Calculated properties

- CaCl₂F₂Sr [P4mm, no. 99]: DFT-HSE06 computed least direct gap 7.21 eV
- LaYS₃ (lanthanum yttrium sulfide) [Cmc2₁, no. 36]: DFT-HSE06 computed least direct gap 1.97 eV [expt.: LaYS3 (P21/m): band gap = 2.0 eV (at an unstated temperature)]
- Cd₂P₂Se₆ (cadmium phosphorus triselenide) [R3̄, no. 148]: DFT-HSE06 computed least direct gap 2.43 eV
- AsLaTe [Pnma, no. 62]: DFT-PBE computed least direct gap 0.19 eV
- CsNiBr₃ (cesium nickel bromide) [Pm3̄m, no. 221]: DFT-HSE06 computed least direct gap 2.37 eV
- LiBePO₄ (lithium beryllium phosphate) [I4̄, no. 82]: DFT-HSE06 computed least direct gap 9.16 eV
- LiSe₄SiY [P2₁, no. 4]: r2SCAN+rVV10 computed least direct gap 2.58 eV
- VMoO₅ (vanadyl molybdate) [P4/n, no. 85]: HSE06+D3 computed least direct gap 1.74 eV, density 4.19 g/cm³ [expt.: optical gap = 0.9 eV (direct allowed extrapolation, lower of two edges, photoacoustic spectroscopy)]